DFT-HSE06 predicts that Al$_{2}$Ga$_{4}$AsSb$_{5}$ in C2, no. 5 (under biaxial strain of +1% in the (001) plane) has an electron effective mass m* of 0.06 m_e.
r2SCAN+rVV10 predicts that C$_{34}$H$_{16}$ in P2$_{1}$/c, no. 14 (under biaxial strain of -1.5% in the (001) plane) has an electron effective mass m* of 1.16 m_e.
DFT-r2SCAN predicts that SnCdMg$_{4}$S$_{6}$ in P2/m, no. 10 has an electron effective mass m* of 0.33 m_e.
TASK predicts that Cd$_{3}$MgTe$_{4}$ in P-4m2, no. 115 (in the unit cell of MgZn$_{3}$Te$_{4}$) has an electron effective mass m* of 0.18 m_e.
DFT-r2SCAN predicts that Hf$_{2}$PbBaO$_{6}$ in Pmm2, no. 25 has an electron effective mass m* of 0.93 m_e.
DFT-PBEsol predicts that GaN in P4$_{2}$/mnm, no. 136 has an electron effective mass m* of 0.18 m_e. When GaN (wurtzite, P63mc) is measured, the electron mass is 0.2 m_e.
r2SCAN+D3(BJ) gives C$_{14}$H$_{8}$O$_{2}$ in P2$_{1}$/c, no. 14 (at 1 GPa) an electron effective mass m* of 2.47 m_e.
HSE06+D3 predicts that C$_{18}$H$_{16}$N$_{2}$O$_{4}$ in P-1, no. 2 (remark: doubtful) has an electron effective mass m* of 2.94 m_e.
r2SCAN+rVV10 predicts that Al$_{2}$GaInN$_{4}$ in C2/m, no. 12 has an electron effective mass m* of 0.35 m_e.
DFT-r2SCAN gives SnPd$_{2}$Lu$_{2}$Li$_{2}$Si in R3m, no. 160 an electron effective mass m* of 0.41 m_e.
DFT-r2SCAN gives Zn2MoO4 in C2/c (+2.4% uniaxial strain along [010], other dimensions held) (remark: doubtful) an electron effective mass m* of 0.60 m_e.
DFT-PBEsol gives SnIrTe in P2$_{1}$/c, no. 14 (remark: doubtful) an electron effective mass m* of 0.42 m_e.
DFT-PBEsol predicts that SiO$_{2}$ in P2$_{1}$/c, no. 14 (under biaxial strain of -0.75% in the (100) plane) has an electron effective mass m* of 0.57 m_e. When SiO2 (amorphous) is measured, the electron mass is 0.5 m_e (film, tunnelling effective mass, thermally grown thin oxide, Fowler-Nordheim tunnelling).
vdW-DF2 predicts that Rb4AgH5 in R-3m has an electron effective mass m* of 0.52 m_e.
DFT-r2SCAN gives LiCd2GaS4 in I-4 (+3% biaxial strain in the (001) plane) an electron effective mass m* of 0.23 m_e.
r2SCAN+D3(BJ)-ATM predicts that Na$_{3}$AsS$_{4}$ in I-43m, no. 217 has an electron effective mass m* of 0.58 m_e.
DFT (LDA) gives IBrCl$_{2}$ in P-1, no. 2 an electron effective mass m* of 0.54 m_e.
vdW-DF-cx gives CdSiP2 in I-42d an electron effective mass m* of 0.34 m_e.
PBEsol+D3(BJ) predicts that Sr$_{2}$Ca$_{2}$AsBiO in I4mm, no. 107 has an electron effective mass m* of 0.17 m_e.
mBJ gives NbYO$_{4}$ in I4$_{1}$/amd, no. 141 an electron effective mass m* of 1.25 m_e.
DFT-PBEsol predicts that BaSiSe$_{3}$ in C2/m, no. 12 (remark: doubtful) has an electron effective mass m* of 0.71 m_e.
rSCAN predicts that LiICl$_{2}$ in P6$_{3}$/mmc, no. 194 (at 2 GPa) has an electron effective mass m* of 0.51 m_e.
r2SCAN+rVV10 gives MnGeO2 in Cmc21 (+2% biaxial strain in the (010) plane, other dimensions held) an electron effective mass m* of 0.49 m_e.
DFT-r2SCAN gives BSc3N4 in Imm2 an electron effective mass m* of 0.44 m_e.